First-principles data

With WC, we obtain for Ni₃Pd (P6̄m2) a net magnetic moment of 0.59 μB/atom. Measurements on Ni0.75Pd0.25 (alloy, Fm-3m) find a saturation moment per atom of 0.59 μB.

With PBE, we obtain for CdMnSe₂ (I4̄2d) a net magnetic moment of 0.00 μB/atom.

With PBEsol, we obtain for Na2FeO4 (Cmcm) (-2.4% biaxial strain in the (001) plane) a net magnetic moment of 0.29 μB/atom.

With PBEsol, we obtain for spinel cobalt rhodite a net magnetic moment of 0.43 μB/atom.

With PBE, we obtain for Ti₃Ni₃B (Fd3̄m) a net magnetic moment of 0.00 μB/atom.

With PBEsol, we obtain for FeCoMnNi (Pmmm) (remark: not the ground state) a net magnetic moment of 1.08 μB/atom. When FeCoMnNi (fcc, Fm-3m) is measured, the saturation moment per atom is 0.19 μB (as-cast, not at 0 K).

Calculations on MgCr4O8 (F-43m) with revPBE yield a net magnetic moment of 0.77 μB/atom.

With PBE+U, we obtain for Cs₂CuV₃F₁₂ (C2/m) a net magnetic moment of 0.11 μB/atom.